Calculated properties

compound & space group & measured & method & result \\
\hline
weberite-type Ba2U2O7 & - & - & hybrid DFT (HSE06) & calculated least direct gap 3.63 eV; density 7.58 g/cm³; energy above competing phases -89 meV/atom \\
(001) LaAg3Au surface & P21/m, No. 11 & - & DFT (r2SCAN) & work function 4.08 eV \\
Ti3Sn7O20 & Cmmm, No. 65 & - & r2SCAN (on a learned potential's structures, which DFT didn't relax again where its forces were small, with any size correction from that potential's own relaxations) & migration barrier for O by vacancies in all three directions 1.68 eV \\
CsCaFe4P4 & P4/mmm & - & DFT (r2SCAN) & volume 18.4 Å³/atom \\
(111) BiV47N24 surface & Cm, No. 8 & - & DFT (r2SCAN) & surface energy 2.54 J/m2 \\
brannerite-type ZnV2O6 & - & band gap 2.09 eV (powder, diffuse reflectance) & hybrid DFT (HSE06) & calculated band gap 3.82 eV \\
MgPd2Sn2 & Pmmn & - & DFT (r2SCAN) & shear modulus 36 GPa; Young's modulus 96 GPa \\
Ca2Pt2Ga & C2/c, No. 15 & - & DFT (r2SCAN) & shear modulus 37 GPa; Young's modulus 97 GPa \\